Simulation summary

* Mo1 Ru2 [I4/mmm]: PET-MAD-S 1.6 (machine-learned potential) mean atomic volume 14.3 A^3/atom
* Al2 Ta1 W1 [P4/mmm], at the lattice parameters of TiTaAl$_{2}$: PBEsol theoretical VBM–CBM gap 0.00 eV
* TiTaRe2 [P4mm]: PET-OMat-S (machine-learned potential) ΔE$_{f}$ -0.22 eV per atom
* Be1 Te1 [F$\bar{4}$3m], at 4 GPa: LDA Poisson's ratio ν$_{H}$ in the Hill approximation 0.257, longitudinal acoustic velocity (polycrystalline average) 5.045 km s⁻¹, transverse sound velocity v$_{t}$ of the polycrystalline aggregate 2.886 km s⁻¹, elastic-constant Debye temperature T$_{D}$ 350.0 K
* Cd1 S2 Sn1 [R3m]: PBEsol m$_{h}$* (harmonic average over directions) 0.583 m₀
* Mg3 N1 [P6$_{3}$22]: PBEsol mean atomic volume 16.1 A^3/atom
* bcc Mo: PET-OMAD-S (machine-learned potential) Poisson's ratio ν$_{H}$ in the Hill approximation 0.341, longitudinal acoustic velocity (polycrystalline average) 6.060 km s⁻¹, transverse sound velocity v$_{t}$ of the polycrystalline aggregate 2.981 km s⁻¹, elastic-constant Debye temperature T$_{D}$ 401.1 K [experimental value: Poisson's ratio = 0.32, longitudinal speed of sound = 6485 m/s (bcc, polycrystal), transverse speed of sound = 3350 m/s, or 3.35 km/s (298 K), Debye temperature = 380 K (bcc, mean value)]
* hexagonal close-packed Ti, -3.6% (0001) biaxial strain: GFN1-xTB (tight binding) (remark: without LO-TO splitting) highest Γ-point phonon frequency 305 cm^-1
* B2 RhAl, at 6 GPa: rev-vdW-DF2 mean atomic volume 13.1 A^3/atom
* anatase TiO$_{2}$, at 3 GPa: GFN1-xTB (tight binding) (remark: without LO-TO splitting) highest Γ-point phonon frequency 553 cm^-1 [experimental value: TiO2 (anatase, I41/amd) at ambient pressure: highest zone-centre phonon = 639 cm⁻¹ (powder, Raman)]
* MgZnTe2 [P-4m2], +1% biaxial strain in the (001) plane: PET-OMAD-S (machine-learned potential) strain energy E$_{s}$ 0.850 meV per atom, ⟨σ$_{∥}$⟩ (tension positive) 0.440 GPa
* TaNbSi2 [Fm-3m]: PBE density of states N(E) averaged over approximately E$_{F}$ ± 0.2 eV 0.796 states/eV per atom, average band velocity magnitude at E$_{F}$ 4.703 10⁵ m/s
* Br1 K1 O3 [R3m], +2.4% (0001) biaxial strain: vdW-DF-cx mean atomic volume 16.9 A^3/atom [experimental value: unstrained Br1 K1 O3 (R3m): volume = 16.95 Å³/atom (diffraction)]
* T2-MgAl2C2 [P-3m1], +2% uniaxial strain along [11-20]: PBEsol+D3(BJ) (remark: doubtful) m$_{h}$* (harmonic average over directions) 0.597 m₀
* h-ScN [P6$_{3}$/mmc]: BLYP mean atomic volume 14.0 A^3/atom [experimental value: ScN (Fm-3m): volume = 10.94 Å³/atom (diffraction)]
* zincblende BP, uniaxial [111] strain of +1%, laterally clamped: HSE06 theoretical minimum vertical band gap 4.203 eV [experimental value: BP (F-43m): smallest direct gap = 4.25 eV (film, photo- and electroreflectance)]
* Cd4 Se1 Te3 [P$\bar{4}$m2]: PET-OMAD-S (machine-learned potential) ΔE$_{f}$ -0.42 eV per atom
* LiF [Fm-3m]: PBEsol unit cell dimension a 4.006 Å, theoretical density 2.680 g cm⁻³, average nearest-neighbor distance ⟨d$_{NN}$⟩ 2.003 Å, mean bond length at the Li site for 6-fold coordination 2.003 Å [experimental value: a = 4.01 Å, density = 2.64 g/cm³ (single crystal, 295.4 K)]
* V [Im$\bar{3}$m], uniaxial strain ε = +0.5% along [001]: PBE ρλ perpendicular to the c-axis 3.494 10⁻¹⁶ Ω m², ρλ along the c-axis 3.543 10⁻¹⁶ Ω m², strain energy E$_{s}$ 0.123 meV per atom, σ (uniaxial, tension positive) 0.711 GPa
* Ca3NSb [Pm-3m]: HSE06 theoretical VBM–CBM gap 1.11 eV
* BN [F-43m], +1% biaxial strain in the (001) plane, other dimensions held: PBE0 theoretical minimum vertical band gap 11.09 eV [experimental value: BN (hexagonal layered, P63/mmc): smallest direct gap = 6.36 eV (film, 300 K, photocurrent excitation spectroscopy)]
* Au1 K2 P1 [Cmcm]: PBEsol elastic-constant Debye temperature T$_{D}$ 174.0 K
* Ge1 Pt1 Zr1 [F$\bar{4}$3m]: PBE m$_{h}$* (harmonic average over directions) 0.387 m₀
* rhombohedral perovskite KNbO$_{3}$, uniaxial strain ε = +1% along [0001]: PBEsol (remark: without LO-TO splitting) highest Γ-point phonon frequency 576 cm^-1 [experimental value: unstrained KNbO3 (R3m): highest zone-centre phonon = 600 cm⁻¹ (A1(TO) frequency)]